Benchmark for CsVP2O7 (P21/c)

Volume: calculated: r2SCAN+U 14.27 Å³/atom | expt.: 14.11 Å³/atom (diffraction)